Computed values

Within DFT (r2SCAN), Nb4Al3MgSr8O24 [Pm-3m, no. 221] is found to have a formation energy of -3.20 eV/atom.
Within DFT (PBEsol), BeCu3Mg2 [P63/mmc, no. 194] is found to have a density of 5.22 g/cm³, an energy above competing phases of 9 meV/atom and a states at Fermi level of 0.38 per eV per atom.
Within hybrid DFT (HSE06), W4InMg2CuO16 [P2/c, no. 13] is found to have a calculated band gap of 2.23 eV.
Within DFT (r2SCAN), MoHf3Sc2N6(1 3 1) [C2/m, no. 12] is found to have a surface energy of 1.57 J/m2.
BaSr3Bi2O [I4mm] was studied in r2SCAN+rVV10, where its volume equals 32.6 Å³/atom.
rhombohedral double perovskite TaBiBa2O6(10-14) was studied in DFT (r2SCAN) (remark: perhaps lowered by a distortion), where its surface energy equals 0.56 J/m2.
Within DFT (r2SCAN), SnFeHf [F-43m, no. 216] is found to have a volume of 20.0 Å³/atom.
Within DFT (r2SCAN), the (100) surface of Ca4Ga6O12(O2) [Fmm2] is found to have a surface energy of 1.44 J/m2.
The (001) surface of Mn3FeCo4As2 [I4/mmm] was studied in DFT (r2SCAN), where its work function equals 3.89 eV.
Within hybrid DFT (HSE06), TiRhLaBaO6 [P21/m, no. 11] is found to have a calculated band gap of 2.94 eV.
Within DFT (r2SCAN), Rh2FeTc5 [Amm2, no. 38] is found to have a formation energy of -0.09 eV/atom.
Within r2SCAN+rVV10, holmium oxychloride [P4/nmm, no. 129] is found to have a formation energy of -3.56 eV/atom. In experiments on it, the formation enthalpy is -995.4 kJ/mol (powder, 298 K, oxide melt drop solution calorimetry).